Q: What does LDA give for rhombohedral BiSbSeTe2 (space group R3m) (remark: doubtful: it includes the strain energy of another functional's geometry)?
A: The energy of formation is -0.22 eV/atom.

Task: estimate the PET-OMat-S (machine-learned potential) result for a neutral N vacancy (site 2 of 4) in TiMoN2 (space group P3m1) (32-atom cell, from the pure elements).
Answer: defect formation energy 3.05 eV

Task: estimate the PBEsol result for the (001) surface of IrPd2NiGe2 (space group P-4m2) (19.1 Å film).
Answer: work function 4.79 eV

Q: What does GLLB-SC give for trigonal SnGe2SeTe2 (space group P3m1)?
A: The mean electron mass is 0.27 m_e.

Task: estimate the PBE result for hexagonal calcium gallium phosphide CaGa2P2 (space group P6_3/mmc).
Answer: energy of formation -0.70 eV/atom

Q: What does PBEsol give for CoNiB (space group Fmmm)?
A: The largest spin moment on one atom is 0.584 μB.

Q: What does MACE-MPA-0 (machine-learned potential) give for rhombohedral CaMgSi2O6 (space group R-3)?
A: The shear modulus (Hill average) is 73.43 GPa, the Young's modulus (Hill average) is 184.4 GPa, the elastic constant C11 is 334.1 GPa, the elastic constant C12 is 93.39 GPa, the elastic constant C13 is 25.18 GPa and the elastic constant C33 is 220.2 GPa.
In the lab, CaMgSi2O6 (diopside, C2/c) shows a Young's modulus of 160.3 GPa. In the lab, CaMgSi2O6 (pyroxene, C2/c) shows a shear modulus of 67 GPa (300 K).

Task: estimate the LDA result for the (100) face of matlockite (PbFCl) (t_film = 4.1 Å).
Answer: ionization energy 7.24 eV

Task: estimate the PBE result for rhombohedral InGaNAs (space group R3m) (remark: doubtful).
Answer: density of states within about 0.4 eV of the Fermi level 0.091 states/eV per atom

Task: estimate the PBEsol result for the wurtzite CuCl (11-20) surface (space group P6_3mc) (t_film = 3.7 Å).
Answer: surface energy 0.12 J/m2

Task: estimate the PBEsol result for the NiAs-type VP (11-20) surface (t_film = 12.4 Å).
Answer: mean distance to the nearest neighbour 2.324 Å, distance between the film's outermost nuclei 10.96 Å and shortest distance between two atoms 2.244 Å

Q: What does SevenNet-0 (machine-learned potential) give for monoclinic magnesium cadmium calcium oxide MgCdCaO3 (space group C2/m)?
A: The volume is 14.7 Å³/atom.

Task: estimate the PBE result for the (100) face of tetragonal Ca2Bi intermetallic (space group I4/mmm) (t_film = 12.1 Å).
Answer: mean distance to the nearest neighbour 3.243 Å, distance between the film's outermost nuclei 10.45 Å and shortest distance between two atoms 3.067 Å

Task: estimate the PBEsol result for rhombohedral gallium lutetium indium oxide GaLuIn2O6 (space group R3).
Answer: energy of mixing from GaIn3O6 and GaLu3O6 in the R3 structure 5.768 meV/atom

Q: What does PBEsol give for calcium replacing sodium (site 2 of 2) in orthorhombic sodium sulfide NaS (space group Cmcm) (biaxial ε∥ = +1.5% on (11-20), 25% Ca)?
A: The calculated widest gap near the Fermi level is 0.547 eV and the calculated gap between filled and empty levels is 0.000 eV.

Task: estimate the RPBE result for a neutral tellurium monovacancy (3-fold site) in sylvanite (AuAgTe4) (24 atoms per supercell).
Answer: calculated gap between filled and empty levels 0.000 eV

Task: estimate the PET-OMAD-S (machine-learned potential) result for molybdenum replacing titanium in monoclinic hafnium titanium carbide Hf2TiC3 (space group P2/m) (substituted fraction x = 1/4).
Answer: substitution energy 1.27 eV

Task: estimate the PBE result for a neutral rhenium monovacancy (site 1 of 3) in hexagonal rhenium boride Re7B3 (space group P6_3mc) (40 atoms per supercell).
Answer: density of states within about 0.4 eV of the Fermi level 0.511 states/eV per atom

Q: What does PBEsol give for the monoclinic platinum palladium selenide PtPdSe4 (010) surface (space group P2_1/c) (t_film = 8.9 Å)?
A: The electron affinity is 4.49 eV.

Task: estimate the PET-OMat-S (machine-learned potential) result for orthorhombic Cu3Sn intermetallic (space group Pmmn).
Answer: volume 14.5 Å³/atom
As measured, Cu3Sn (Pmmn) has a volume of 14.05 Å³/atom (diffraction).

Q: What does MACE-MPA-0 (machine-learned potential) give for Ge4InBiSb2Te10 (space group Pm) (remark: doubtful: the cell and its end members may not have kept one structure)?
A: The energy of mixing from Ge2BiSbTe5 and Ge2InSbTe5 in the Cm structure is 0.642 meV/atom.

Task: estimate the PBEsol result for cubic europium selenide EuSe (space group Fm-3m) (remark: doubtful).
Answer: density of states within about 0.4 eV of the Fermi level 0.906 states/eV per atom and spin polarisation near the Fermi level 81.23 %

Q: What does LAK give for tellurium replacing bromine (4-fold site) in monoclinic cesium silver bromide CsAgBr2 (space group P2_1/m) (substituted fraction x = 1/16)?
A: The net spin moment of the cell is 1 μB and the largest spin moment on one atom is 0.282 μB.

Task: estimate the PBE+D3(BJ) result for the CuPt-ordered InAlP2 (11-20) surface (t_film = 6.1 Å).
Answer: ionization energy 5.45 eV

Task: estimate the PBE result for orthorhombic titanium iridium oxide TiIrO4 (space group Cmmm) (remark: without LO-TO splitting).
Answer: top optical phonon 742 cm-1

Task: estimate the PBEsol result for a neutral silicon monovacancy in hexagonal Ge3Si3N8 (space group P-6) (28-atom supercell, elemental reference states).
Answer: defect formation energy 11.84 eV

Q: What does AM05 give for the (100) face of monoclinic AuIn4 intermetallic (space group C2/m) (t_film = 9.1 Å) (remark: doubtful: it includes the strain energy of another functional's geometry)?
A: The surface energy is 0.51 J/m2.

Task: estimate the LDA result for the monoclinic HfO2 (001) surface (space group P2_1/c) (t_film = 10.3 Å) (remark: doubtful: it includes the strain energy of another functional's geometry).
Answer: surface energy 1.97 J/m2

Task: estimate the MACE-MPA-0 (machine-learned potential) result for Sn substituting for Bi (site 1 of 2) in Bi2RuScO6 (space group R3) (1 in 6).
Answer: substitution energy -0.09 eV

Q: What does HSE06 give for an atomically thin sheet of Zr4Te3SSe4 (remark: doubtful: it includes the strain energy of another functional's geometry)?
A: The energy of mixing from ZrSSe and ZrTeSe as such sheets is -0.652 meV/atom.

Task: estimate the PET-OMat-S (machine-learned potential) result for the (001) surface of TiGe2O6 (space group C2/c) (10.5 Å film).
Answer: surface energy 1.15 J/m2

Task: estimate the EAM (force field) result for trigonal CoPdNi intermetallic (space group P3m1).
Answer: shear modulus (Hill average) 55.82 GPa, Young's modulus (Hill average) 150.0 GPa, elastic constant C11 254.7 GPa, elastic constant C12 122.7 GPa, elastic constant C13 104.6 GPa and elastic constant C33 268.9 GPa